PBEsol predicts that Hf4Co2NiPd (Pmm2) has an average DOS within approximately ±0.4 eV of the Fermi level of 0.717 states/eV per atom.

r2SCAN gives Zr3PdNiCuAl3 (P-6) (+1.5% biaxial strain in the (11-20) plane, other dimensions held) a mean nearest-neighbor separation of 2.618 Å, a minimum first-shell coordination distance d$_{min}$ of Zr of 2.709 Å and a longest Zr bond length in the first coordination shell of 3.131 Å.

PET-OMat-S (machine-learned potential) gives W3Ti2Si2C7 (R3m) a c$_{44}$ of 27.40 GPa, a ν (Hill average) of 0.380, a polycrystalline longitudinal sound velocity of 5.885 km s⁻¹, a v$_{t}$ (polycrystal) of 2.589 km s⁻¹ and a θ$_{D}$^el of 376.7 K.

r2SCAN predicts that AuNiPd$_{4}$Sn$_{2}$ (No. 47) has a ΔH$_{f}$ of -0.33 eV/atom.

HSE06 predicts that Ga$_{2}$Pd$_{5}$Sr (No. 71) ((100) biaxial strain, ε = -2.4%) has a computed energy band gap of 0.00 eV.

MACE-MPA-0 (machine-learned potential) gives Au$_{3}$GaSr (No. 107) (remark: without LO-TO splitting) a top zone-centre optical mode of 186 1/cm.

r2SCAN predicts that AgCuMn$_{4}$Pt$_{2}$ (No. 21) ((001)-plane biaxial strain: +3%, cell clamped out of plane) has an average DOS within approximately ±0.2 eV of the Fermi level of 0.370 states/eV per atom and a largest on-site spin moment of 3.890 μ_B.

MS2 gives trirutile Cr$_{2}$O$_{6}$Te (spin polarisation off) (remark: doubtful: it includes the strain energy of another functional's geometry) a ΔE vs. ferromagnetic start of 1823 meV per Cr atom.

HSE06+D3 predicts that ordered BCl$_{1.5}$I$_{1.5}$ (No. 174) has a computed energy band gap of 3.72 eV.

HSE06+D3 gives Cu$_{2}$I$_{6}$Te (No. 148) a computed energy band gap of 2.10 eV.

vdW-DF2 predicts that CaO$_{3}$Sb (No. 148) has a computed direct band gap of 1.452 eV.

LDA gives HfPtIn5 (P4/mmm) an average DOS within approximately ±0.2 eV of the Fermi level of 0.446 states/eV per atom.

HSE06+D3(BJ) gives C10H8Br2F2Sb2Pt (P-1) (remark: doubtful: it includes the strain energy of another functional's geometry) a ΔH$_{f}$ of 0.01 eV/atom.

HSE06 gives Pt4Ni3Sn (I4/mmm) (no spin) (remark: doubtful: it includes the strain energy of another functional's geometry) an energy with respect to the ferromagnetically initialized state of 588.0 meV per Ni atom.

optB86b-vdW predicts that OSSb (No. 139) has an average DOS within approximately ±0.2 eV of the Fermi level of 0.098 states/eV per atom.

HLE17 gives Sn4SSeTe2 (P4/mmm) a computed energy band gap of 0.00 eV.

PBEsol predicts that C$_{8}$CoFeSr$_{6}$ (No. 2) (cell parameters taken from Ba$_{6}$FeCoC$_{8}$) has a mean nearest-neighbor separation of 1.943 Å and a d$_{avg}$ (Sr site to first-shell neighbours) of 3.168 Å.

r2SCAN+rVV10 gives monoclinic Bi1 Ge1 Sb1 Te4 (Cm, no. 8) (ε_biax = -3.6% in the (100) plane, all other strains zero) a ΔE vs. the undeformed cell of 26.52 meV/atom and an avg. in-plane stress (+ = tension) of -3.800 GPa.

r2SCAN gives Ti3C2As (P63/mmc) (-2% biaxial strain in the (10-10) plane) an average DOS within approximately ±0.4 eV of the Fermi level of 0.381 states/eV per atom, a ΔE vs. the undeformed cell of 9.529 meV/atom and an avg. in-plane stress (+ = tension) of -7.128 GPa.

r2SCAN gives Fe$_{8}$MnNi$_{3}$ (No. 47) a volume per atom of 11.7 A^3/atom.

r2SCAN gives Bi$_{2}$CaIn$_{4}$ (No. 12) (cell parameters taken from Li$_{4}$CaBi$_{2}$) a computed energy band gap of 0.00 eV.

HSE06 predicts that Be$_{3}$HgS$_{3}$Se (No. 25) has a volume per atom of 17.4 A^3/atom.

DD-RSH-CAM predicts that CdI2-type S$_{2}$Si (+6.75% shear, axes [0001] and [1$\bar{1}$00]) has a computed direct band gap of 3.047 eV.

optB88-vdW predicts that F$_{6}$HPd (No. 12) ((001) biaxial strain, ε = +0.75%) (remark: doubtful: the average over energy may be far from the value at the Fermi level itself, and can even change the other way) has an average DOS within approximately ±0.2 eV of the Fermi level of 0.765 states/eV per atom.

evGW0@r2SCAN predicts that SrPbPBr (Pmm2) has a computed direct band gap of 2.299 eV and a median energy of optical excitations of 5.190 eV.

HSE06 gives Bi$_{2}$Mn$_{6}$Ni (No. 189) (remark: doubtful) a magnetization M of 0.05 Bohr magnetons per atom.

HSE06 predicts that BiO$_{2}$ (No. 15) ((100) biaxial strain, ε = +3%) has a cell length a of 12.28 Å, a unit-cell edge length b of 5.273 Å, a lattice constant c of 5.867 Å, a mass per unit volume of 8.631 g/cm³, a mean nearest-neighbor separation of 2.106 Å and a minimum first-shell coordination distance d$_{min}$ of Bi of 2.083 Å. In experiments on BiO2 (C2/c), a = 12.367, b = 5.118, c = 5.567 Å (powder diffraction, on the paper's own axes).

HSE06 gives Hf3Pt2NiSi3 (P3m1) a computed direct band gap of 1.855 eV and a directionally averaged hole effective mass (harmonic mean) of 0.460 m0.

HSE06 gives Ba$_{8}$Cd$_{3}$Cu$_{3}$Zn$_{2}$ (No. 1) a volume per atom of 38.0 A^3/atom.

vdW-DF-C09 predicts that BaBi (No. 194) has a polycrystalline shear modulus in the Voigt-Reuss-Hill approximation of 11.50 GPa, an E$_{VRH}$ of 30.80 GPa, a c$_{11}$ of 42.96 GPa, a c$_{12}$ of 33.72 GPa, a c$_{13}$ of 19.49 GPa and a c$_{33}$ of 56.53 GPa.

r2SCAN+D3(BJ)-ATM gives AuHf$_{3}$N (No. 221) ((110) biaxial strain, ε = +2%) a volume per atom of 17.1 A^3/atom.

LAK gives F$_{6}$PbW (No. 87) an average DOS within approximately ±0.2 eV of the Fermi level of 1.933 states/eV per atom.